Calculated properties

LDA run on Ga6PAs3Sb2 in Pmm2 finished: calculated band gap = 0.2 eV
RPBE run on spinel CdIn2O4 in Fd-3m, -3% biaxial strain in the (110) plane finished: strain-induced change in total energy = 15.85 meV atom⁻¹, average in-plane stress (tensile positive) = -5.657 GPa
SevenNet-0 (machine-learned potential) run on C6Cr2Ta3W in No. 143 finished: VRH shear modulus G = 36.25 GPa, Hill Young's modulus EH = 103.5 GPa, c11 = 267.5 GPa, c12 = 231.0 GPa, c13 = 194.7 GPa, c33 = 390.1 GPa
MACE-MPA-0 (machine-learned potential) run on Cd2PbS3 in No. 1 (remark: doubtful: the cells may differ in a second way, such as a distortion that only some of them made, so their differences needn't come from the stated change) finished: energy per atom referenced to the Imm2 atomic arrangement = 0.338 meV atom⁻¹
LDA run on GaAl2P3 in P3m1, -2.4% biaxial strain in the (0001) plane finished: strain along the (0001) plane normal = 1.340 %
SevenNet-l3i5 (machine-learned potential) run on Ca2CdZnSe4 in P4/mmm finished: bulk elastic modulus = 54 GPa
PBEsol run on MnRu in No. 221 finished: cell volume per atom = 13 Å³/atom
rVV10 run on Hf3S3Se7Zr2 in No. 156, +1.5% isotropic strain within the (0001) plane finished: strain-induced change in total energy = 4.734 meV atom⁻¹, average in-plane stress (tensile positive) = 1.958 GPa
PET-OMat-S (machine-learned potential) run on NbSi6Ta2 in No. 21, +1.6% isotropic strain within the (100) plane finished: strain-induced change in total energy = 9.488 meV atom⁻¹, average in-plane stress (tensile positive) = 6.239 GPa
LDA run on zinc germanium nitride in No. 14, +1% strain applied along the [100] axis finished: calculated Eg^dir = 2.006 eV [experiment: unstrained ZnGeN2 (beta-NaFeO2-type orthorhombic, Pna21): band gap 3.4 eV (powder, UV-vis diffuse reflectance)]
LDA (VWN) run on Nb2VRe in P2/m, +2% uniaxial strain along [010], other dimensions held finished: electronic density of states near the Fermi level (within about 0.2 eV) = 0.777 states/eV per atom, mean carrier speed at the Fermi energy = 4.899 10⁵ m/s
PBEsol run on Mg3O4Zn in No. 221 finished: bulk elastic modulus = 165 GPa